First-principles data

a free-standing (100) film of 6 cation layers cut from monoclinic (P21/c) HfO2, at -3% biaxial strain, bare / r2SCAN+rVV10 (remark: not checked against measurements) / surface energy per unit area (mean of both faces, relative to the equally strained crystal) 2.31 J/m2 / ΔE vs. unstrained bulk m-phase (P21/c) 693.8 meV per cation / energy of the corresponding bulk at the same strain with respect to unstrained monoclinic (P21/c) bulk 79.4 meV per cation / unsigned vacuum potential jump ΔV_vac between opposite faces 0.00 eV
T-phase (P42/nmc) ZrO₂ (001) film with 6 layers of metal ions and vacuum on both sides, indexed with a = 3.6 Å, b = 3.6 Å, c = 5.2 Å, (2×1) surface cell, unpassivated / PBEsol on r2SCAN+rVV10 geometries (remark: not checked against measurements) / surface energy per unit area (mean of both faces) 1.35 J/m2 / relative energy ΔE referenced to monoclinic P21/c bulk 442.7 meV per cation / parent-crystal ΔE vs. bulk monoclinic (P21/c) 78.7 meV per cation / unsigned vacuum potential jump ΔV_vac between opposite faces 0.00 eV
platinum(775) surface [Fm-3m], vicinal to (111), no surface reconstruction / LDA on rescaled PBEsol geometries (remark: not checked against measurements) / surface energy per unit area 2.09 J/m2; vs experimental value: Pt (Fm-3m): mean surface energy 2.49 J/m² (by extrapolating the liquid's surface tension to 0 K)
free-standing (111) slab of polar orthorhombic (Pca21) Hf₀.₅Zr₀.₅O₂ with 8 cation layers, polar along c, Hf and Zr ordered in alternate layers, positive face with 4 adsorbed H₂O minus 1 H⁺, negative face with 4 adsorbed H₂O plus 1 H⁺, all per 45 Å² / r2SCAN+rVV10 (remark: not checked against measurements) / surface energy per unit area (mean of both faces, relative to the crystal and free H2O at 0 K) -0.30 J/m2 / formation energy relative to monoclinic P21/c bulk and gas-phase H₂O at 0 K -15.3 meV per cation / parent-crystal ΔE vs. bulk monoclinic (P21/c) 38.7 meV per cation / ΔE_ads per cell for H₂O on the clean film (negative for exothermic adsorption) -11.680 eV